Calculated properties

Ag8In3 (10-1) (space group P21/m) by r2SCAN meta-GGA → specific surface energy 0.77 J m-2
TiAuAl (space group P63/mmc) by r2SCAN, with faces that a learned potential relaxed and DFT didn't → E_form of a 5 nm particle from MLFF-relaxed slabs not re-relaxed in DFT -0.312 eV/atom
MoP2O7 (100) (space group C2) by r2SCAN+U → specific surface energy 0.93 J m-2
Mg6VO8 (space group Fm-3m) by HSE06 hybrid DFT → enthalpy of formation -2.76 eV/atom
Ag2MgGeSe4 (101) (space group I-4) by r2SCAN+rVV10 → specific surface energy 0.48 J m-2
La4SnBi2 (space group I-42d) by r2SCAN+rVV10 → total magnetic moment per atom 0.26 μ_B/atom
Mg6Ge2Si (space group Immm) by r2SCAN meta-GGA → mass per unit volume 2.76 g/cc, energy above the lowest-energy combination of other phases 0 meV/atom, atomization energy per atom 2.83 eV/atom
RbBa2Sb5 (space group Cmc21) by r2SCAN+rVV10 → compression modulus 27 GPa
Ta2NbC2 (01-18) (space group R-3m) by DFT (PBEsol) → specific surface energy 2.68 J m-2
Y2Ru5Ga9 (102) (space group I4/mmm) by r2SCAN meta-GGA → work function 4.43 eV
V2O3 (vanadium sesquioxide) (space group Ibca) by r2SCAN+U → calculated direct band gap 1.00 eV [experiment: V2O3 (monoclinic, antiferromagnetic insulator, C2/c): band gap = 0.75 eV (single crystal, optical conductivity)]
LaBiO3 (space group R3c), interstitial Mg atom by r2SCAN, against HSE06's band edges → depth of the donor charge transition level from the CBM 1.78 eV, acceptor transition level relative to the valence band maximum 2.86 eV, deepest defect level measured from the nearest band edge 1.78 eV
Bi3OTe3 (21-31) (space group P63/m) by r2SCAN+rVV10 → work function 3.74 eV
Ni3Cu (space group Pm-3m) by r2SCAN, at 300 K with vibrations → r2SCAN volume at 300 K including vibrational effects 10.83 Å3/atom
DyPdIn5 (112) (space group P4/mmm) by r2SCAN meta-GGA (remark: on (112), with the saddle 0.30 eV below the gas) → r²SCAN barrier height E_b for dissociative chemisorption of gaseous H2S 0.00 eV
RbPaO3 (space group Pm-3m), (310) surface by r2SCAN+rVV10 → specific surface energy 1.21 J m-2
FeTa2S6 (0001) (space group P-31m) by r2SCAN+rVV10 → specific surface energy 0.19 J m-2
mullite-type Bi2Fe4O9 by r2SCAN meta-GGA → equilibrium crystal shape (ECS) elongation 1.23, particle flatness (Wulff model) 1.027, weighted surface energy γ̄ (Wulff shape) 0.92 J m-2, ΔE_f (5 nm particle) -1.454 eV/atom, sphericity Ψ of the equilibrium particle shape 0.93
alpha-quartz silica (space group P3221) by r2SCAN meta-GGA → weighted surface energy γ̄ (Wulff shape) 1.26 J m-2, relative area of the most exposed facet family in the Wulff construction 100 %, particle flatness (Wulff model) 1.11, equilibrium crystal shape (ECS) elongation 1, sphericity Ψ of the equilibrium particle shape 0.81, ΔE_f (5 nm particle) -2.873 eV/atom [experiment: mean surface energy = 0.78 J/m² (quartz, powder)]
K2CdSnO4 (space group P2/c) by r2SCAN+rVV10 → cell volume per atom 14.4 Å3/atom
BaCd3Ga (space group I4mm) by r2SCAN+rVV10 → mass per unit volume 6.91 g/cc, energy above the lowest-energy combination of other phases 13 meV/atom, atomization energy per atom 2.21 eV/atom, density of states at the Fermi level 0.48 per eV per atom
Mg2HgZn2Se5 (22-3) (space group C2) by r2SCAN+rVV10 → specific surface energy 0.53 J m-2
BaMg6Ge2 (space group P4/mmm), interstitial B atom by r2SCAN meta-GGA → single-atom boron binding energy in the host -1.40 eV, change in cell volume induced by one extra boron atom 9.4 Å³, ΔM_tot of the cell on adding one B atom 0.00 μ_B
HfZr4N5 (space group R-3m) by r2SCAN meta-GGA → cell volume per atom 12.0 Å3/atom
TiIrGe (space group Pnma) by r2SCAN meta-GGA → shear modulus G 82 GPa, tensile modulus 217 GPa
Ca2ScTaO6 (space group P21/c) by r2SCAN meta-GGA → mass per unit volume 5.48 g/cc, energy above the lowest-energy combination of other phases -31 meV/atom, atomization energy per atom 6.82 eV/atom
BeCN2 (space group I-4m2) by r2SCAN meta-GGA → shear modulus G 39 GPa, tensile modulus 107 GPa
CaVO2 (space group R-3m), neutral vacant O site by r2SCAN+U → change in total supercell magnetisation on introducing a vacancy 0.00 μ_B
InAlP2 (space group P-4m2), substitutional Ni on the Al site by r2SCAN, against HSE06's band edges → depth of the donor charge transition level from the CBM 2.21 eV, acceptor transition level relative to the valence band maximum 0.76 eV, deepest defect level measured from the nearest band edge 0.76 eV
MgVSi2O6 (space group C2/c) by r2SCAN meta-GGA → cell volume per atom 11.0 Å3/atom
Ce2NiAl4Ge2 (space group I4/mmm) by r2SCAN meta-GGA → total magnetic moment per atom 0.00 μ_B/atom
Ta2Mo3 (space group I4/mmm), (105) surface by r2SCAN+rVV10 → specific surface energy 3.32 J m-2